Calculations on Ti2Fe2Rh2GaAl (space group P-4m2) with PET-OMat-S+D3(BJ) (machine-learned potential) yield an average volume per atom of 12.8 A^3/atom. Calculations on magnesium aluminum oxide (space group No. 160) with HSEsol yield an average volume per atom of 9.3 A^3/atom. Experimentally, MgAl2O4 (Fd-3m) has a volume of 9.45 Å³/atom (diffraction). With HSE12, we obtain for SrSn2Te3 (space group P-3m1) an average volume per atom of 34.2 A^3/atom. With GGA-PBEsol, we obtain for Ba$_{2}$LuWO$_{6}$ (space group No. 123) (-1% uniaxial strain along [100]) an average volume per atom of 14.2 A^3/atom. With r²SCAN, we obtain for Cs$_{3}$AsF$_{6}$ (space group No. 225) an average volume per atom of 22.7 A^3/atom. Calculations on MgLi8 (space group I4/mmm) with r²SCAN yield an average volume per atom of 20.8 A^3/atom. With GFN1-xTB (tight binding), we obtain for ordered Mo$_{0.5}$W$_{0.5}$S$_{1.5}$Se$_{0.5}$ (space group No. 160) (remark: doubtful: it relaxed to a cell whose proportions differ from the given one's by over 8%) an average volume per atom of 17.5 A^3/atom. Calculations on PbSi5C3Ge3 (space group P3m1) with GGA-PBEsol yield an average volume per atom of 15.6 A^3/atom. With r²SCAN, we obtain for Ag$_{3}$Cu$_{2}$F$_{7}$ (space group No. 139) (at 16 GPa) an average volume per atom of 11.3 A^3/atom. With HSE, we obtain for Pt$_{5}$Ag (space group No. 123) (-0.8% biaxial strain in the (100) plane) an average volume per atom of 15.4 A^3/atom. Calculations on In8NAs7 (space group R3) with GGA-PBEsol yield an average volume per atom of 23.8 A^3/atom. Calculations on CuNiO$_{2}$ (space group No. 98) with PET-MAD-S 1.6 (machine-learned potential) yield an average volume per atom of 10.2 A^3/atom. With MACE-MPA-0 (machine-learned potential), we obtain for UPtSn (space group No. 216) an average volume per atom of 24.8 A^3/atom. In the lab, it shows a volume of 24.14 Å³/atom (diffraction). With GGA-PBEsol, we obtain for Sn$_{2}$BiSbSe$_{5}$ (space group No. 36) an average volume per atom of 28.2 A^3/atom. With EAM (force field), we obtain for Fe$_{3}$CoAl$_{4}$ (space group No. 123) (at 2 GPa) an average volume per atom of 13.0 A^3/atom. With r²SCAN, we obtain for Ca2MgNi4Al3 (space group P-4m2) an average volume per atom of 17.2 A^3/atom. Calculations on K$_{2}$NaTa$_{3}$O$_{9}$ (space group No. 164) with HSE yield an average volume per atom of 12.5 A^3/atom. With HSE, we obtain for Cd3HgS2Te2 (space group R3m) an average volume per atom of 30.2 A^3/atom. With r²SCAN, we obtain for Ti$_{2}$WC$_{2}$ (space group No. 127) an average volume per atom of 10.6 A^3/atom. Calculations on rubidium (space group No. 139) with DFT-LDA yield an average volume per atom of 77.5 A^3/atom. When Rb (Im-3m) is measured, the volume is 88.23 Å³/atom (77 K, diffraction). With GGA-PBEsol, we obtain for NpNi2Si2 (space group I4/mmm) (+0.75% biaxial strain in the (110) plane) an average volume per atom of 14.5 A^3/atom. With rev-vdW-DF2, we obtain for MnCr$_{2}$O$_{8}$ (space group No. 147) (spins parallel) an average volume per atom of 13.3 A^3/atom. With rev-vdW-DF2, we obtain for In$_{2}$Sn$_{2}$O$_{5}$ (space group No. 164) an average volume per atom of 14.9 A^3/atom. Calculations on Hf$_{2}$MnSe$_{4}$ (space group No. 12) with SevenNet-l3i5 (machine-learned potential) yield an average volume per atom of 21.6 A^3/atom. Calculations on HfSn4Se10 (space group P-3m1) (-1% biaxial strain in the (0001) plane) with rev-vdW-DF2 yield an average volume per atom of 25.8 A^3/atom. Calculations on Ti$_{5}$N$_{4}$ (space group No. 166) with GGA-PBEsol yield an average volume per atom of 10.2 A^3/atom. With MACE-MPA-0 (machine-learned potential), we obtain for Ti$_{5}$In$_{4}$Ge (space group No. 123) an average volume per atom of 18.4 A^3/atom. With HSEsol, we obtain for AlB2-type zirconium diboride (-3% uniaxial strain along [1-100]) an average volume per atom of 9.8 A^3/atom. Experiment gives unstrained ZrB2 (P6/mmm) a volume of 10.18 Å³/atom (diffraction). Calculations on Fe3GaC2 (space group P63/mmc) with HISS (remark: doubtful) yield an average volume per atom of 10.0 A^3/atom. With GGA-PBEsol, we obtain for Bi$_{3}$MnFeSb$_{3}$O$_{14}$ (space group No. 166) (remark: not the ground state) an average volume per atom of 12.9 A^3/atom. With vdW-DF3-opt2, we obtain for K$_{5}$H$_{4}$Cl (space group No. 166) an average volume per atom of 23.8 A^3/atom. Calculations on Ba$_{4}$BiO$_{6}$ (space group No. 167) with r²SCAN yield an average volume per atom of 19.1 A^3/atom.